First-principles data

compound & space group & system & theory & remark & result & experiment \\
\hline
Pt2 Sc1 Zn1(110) surface & P4/mmm & 9.3 Å thick film & GGA-PBEsol & - & specific surface energy 1.28 J/m2 & - \\
Cd1 Hg2 Te5 Zn2(010) surface & R3m & 8.9 Å thick film & HSE & - & specific surface energy 0.17 J/m2 & - \\
lanthanum cobaltite(001) surface & Pnma & 5.4 Å thick film & HSE & - & electron affinity 3.78 eV & - \\
Cu1 Ga1 Zn3(010) surface & Cmcm & 17.2 Å thick film & LDA & doubtful: it includes the strain energy of another functional's geometry & specific surface energy 1.59 J/m2 & - \\
Li3As & Immm & - & r²SCAN & - & static dielectric constant 20.7 & - \\
gadolinium titanate pyrochlore & - & substitutional F on the O site (next to 4 Gd), 1 in every 28 substituted & GGA-PBEsol & - & M$_{tot}$ per cell 55 Bohr magnetons; largest on-site spin moment 6.811 Bohr magnetons & - \\
FeRh4Si2 & R-3m & (10-11) surface, 3.5 Å film & rMS-RPBEl & - & E$_{vac}$ − E$_{F}$ 4.32 eV & - \\
Ba2 S2 Se1 Te1 & Pm & - & SCAN+rVV10 & doubtful: it includes the strain energy of another functional's geometry & alloy formation enthalpy from the Cmcm parent compounds BaSeS and BaTeS 6.235 meV per atom & - \\
Hf1 Mg1 Zn2 & P4/mmm & - & r²SCAN & - & density of states N(E) averaged over approximately E$_{F}$ ± 0.4 eV 0.344 states/eV per atom & - \\
Pt2GaSi & P21/m & (001) surface, 6.2 Å film & HSE & - & E$_{vac}$ − E$_{F}$ 3.84 eV & - \\
1T-TiSSe & - & - & r²SCAN+D3(BJ) & - & cell parameter a 3.467 angstrom; lattice constant c 5.887 angstrom; ρ$_{calc}$ 4.304 g/cm³; average nearest-neighbour interatomic distance 2.457 angstrom; average spacing between adjacent layers 5.887 angstrom & - \\
Ni3 V1 & P6$_{3}$/mmc & - & r²SCAN-L & doubtful: it includes the strain energy of another functional's geometry & formation energy per atom -0.21 eV/atom & - \\
Cu3Zn & C2/m & neutral Zn vacancy, 32-atom cell & LDA & - & density of states N(E) averaged over approximately E$_{F}$ ± 0.4 eV 0.275 states/eV per atom & - \\
alpha-Li2IrO3 & C2/m & - & r²SCAN & - & calculated band-gap energy 0.46 eV & band gap 0.34 eV (optical conductivity onset) \\
Br3 Cl1 Cs2 I2 Sn1 & Fmm2 & - & rSCAN & doubtful & harmonic average of the effective mass of holes over crystal directions 1.102 m0 & - \\
C8 Ta7 V1 & P-1 & - & N12 & - & density of states N(E) averaged over approximately E$_{F}$ ± 0.4 eV 0.360 states/eV per atom & - \\